According to r2SCAN+rVV10, Li3Au [No. 225] has a formation energy of -0.4 eV/atom.
At the a hybrid's calculation of manganese's light (HSE06 ΔSCF on r2SCAN+U's structure, scaled to measurement) level, ZnGeTeO6 [No. 149] shows an E_em(Mn²⁺) of 2.096 eV.
According to r2SCAN meta-GGA, MnSnTeO6 [No. 150] has a formation energy of -1.6 eV/atom.
At the rev-vdW-DF2 level, ScGeTe4 [No. 36] shows a calculated VBM–CBM gap of 0.0 eV.
At the evGW0 level, Mg2CdO3 [P-3m1] shows a calculated VBM–CBM gap of 4.6 eV.
At the r2SCAN+rVV10 level, ordered HgTe0.75S0.25 [No. 215] shows a theoretical density of 7.82 g cm⁻³, an energy relative to competing phases of 33 meV atom⁻¹, a cohesive energy E_c of 1.84 eV/atom and a DOS at the Fermi level of 0.01 per eV per atom.
According to r2SCAN meta-GGA, the (10-12) surface of Os2B3 [P63/mmc] has a work function Φ of 5.2 eV.
At the DFT-LDA level, Ni25Si9 [No. 147] shows a formation energy of -0.5 eV/atom.
According to r2SCAN meta-GGA, Zr3CdO [No. 63] has a shear modulus of elasticity of 70 GPa and a Young modulus of 178 GPa.
According to HSE06 hybrid DFT, ZrVO4 [No. 13] has a calculated VBM–CBM gap of 2.9 eV.
At the r2SCAN meta-GGA level, CaPtZn [No. 63] shows a compression modulus of 87 GPa.
At the DFT (PBEsol) level, Ir3Si [I4/mcm] shows a calculated VBM–CBM gap of 0.0 eV.